Computed values

alpha-lead dioxide in Pbcn, orthorhombic was studied in HSE06, where its calculated direct gap Eg,dir equals 0.182 eV. Within vdW-DF-C09, KNbS2 in P-6m2 is found to have a calculated direct gap Eg,dir of 1.404 eV. Within PBEsol+U, rhombohedral Br₆CaNi in R3̄, rhombohedral is found to have a calculated direct gap Eg,dir of 0.426 eV. As measured, unstrained TiO2 (anatase, I41/amd) has a smallest direct gap of 3.5 eV. Within WC, ramsdellite titanium dioxide (+1.2% uniaxial strain along [001]) is found to have a calculated direct gap Eg,dir of 2.658 eV. Experimentally, MgSb2O6 (P42/mnm) has an optical gap of 4.3 eV (powder, optical). MgSb2O6 in C2/m was studied in HSE06, where its calculated direct gap Eg,dir equals 3.070 eV and its median ħω of optical transitions equals 10.81 eV. K4CdAs2 in R-3m was studied in HSE06, where its calculated direct gap Eg,dir equals 1.292 eV, its harmonic average of the effective mass of holes over crystal directions equals 1.776 mₑ, its shear modulus (VRH average) equals 7.82 GPa, its VRH Young's modulus equals 20.09 GPa, its stiffness matrix element C11 equals 28.18 GPa and its stiffness matrix element C12 equals 8.94 GPa. Within evGW@r2SCAN, orthorhombic BeSeTeZn in Pmm2, orthorhombic (-3% biaxial strain in the (010) plane) is found to have a calculated direct gap Eg,dir of 2.434 eV. Within HSE06, orthorhombic ordered Zn₀.₇₅Hg₀.₂₅Se in Pmm2, orthorhombic is found to have a calculated direct gap Eg,dir of 1.578 eV. monoclinic C₅FeS₅ in C2/c, monoclinic (at 6 GPa) was studied in HSE12, where its calculated direct gap Eg,dir equals 2.442 eV and its harmonic average of the effective mass of holes over crystal directions equals 1.256 mₑ. CS2 in P42/mnm (at 6 GPa) was studied in r2SCAN+D3(BJ), where its calculated direct gap Eg,dir equals 2.295 eV. rhombohedral HI₂Sc in R3m, rhombohedral (+3% shear strain between [1-100] and [0001]) was studied in rVV10, where its calculated direct gap Eg,dir equals 2.249 eV. Within HSE06, triclinic HgS₆Zn₅ in P1, triclinic (on the lattice of Zn5HgSe6) is found to have a calculated direct gap Eg,dir of 2.281 eV and a median ħω of optical transitions of 7.008 eV. monoclinic Ag₂CaLa₂Se₆Sr in Pm, monoclinic was studied in PBEsol, where its calculated direct gap Eg,dir equals 1.146 eV. trigonal Br₂Cl₄Ti₃ in P3m1, trigonal was studied in HSEsol, where its calculated direct gap Eg,dir equals 0.937 eV. Within DD-r2SCANH, monoclinic C₈H₈BrNO₂ in P2₁, monoclinic (+6.75% shear strain between [100] and [010]) is found to have a calculated direct gap Eg,dir of 5.082 eV. Within LDA, Tl2ZnF4 in I4/mmm (+2% biaxial strain in the (001) plane) is found to have a calculated direct gap Eg,dir of 3.601 eV. tetragonal O₈Pb₅Sn₃ in I4mm, tetragonal was studied in DD-r2SCANH, where its calculated direct gap Eg,dir equals 1.832 eV and its median ħω of optical transitions equals 5.859 eV. tetragonal MgO₆Sn₂Zn₃ in P4mm, tetragonal was studied in HSE06+D3(BJ), where its calculated direct gap Eg,dir equals 2.610 eV and its median ħω of optical transitions equals 7.292 eV. tetragonal CSe₂ (carbon diselenide) in P4₂/mnm, tetragonal (at 4.5 GPa) was studied in HSE06+D3, where its calculated direct gap Eg,dir equals 2.239 eV. Measurements on unstrained C (diamond, Fd-3m) find a smallest direct gap of 7.3 eV and a hole mass of 1.1 m_e (300 K). C in C2/m (+1% uniaxial strain along [100]) was studied in HSE06, where its calculated direct gap Eg,dir equals 6.088 eV and its harmonic average of the effective mass of holes over crystal directions equals 0.497 mₑ. Within HSE06, tetragonal N₂OZr₂ in I4/mmm, tetragonal is found to have a calculated direct gap Eg,dir of 3.083 eV. MgSn5O6 in P4mm (+2% biaxial strain in the (001) plane, other dimensions held) was studied in HSE06@PBE, where its calculated direct gap Eg,dir equals 2.087 eV. hexagonal RbLiMoO₄ (rubidium lithium molybdate) in P6₃, hexagonal was studied in evGW@r2SCAN, where its calculated direct gap Eg,dir equals 7.676 eV. Within HSE06, orthorhombic Ga₄InP₄Sb in Imm2, orthorhombic is found to have a calculated direct gap Eg,dir of 0.909 eV.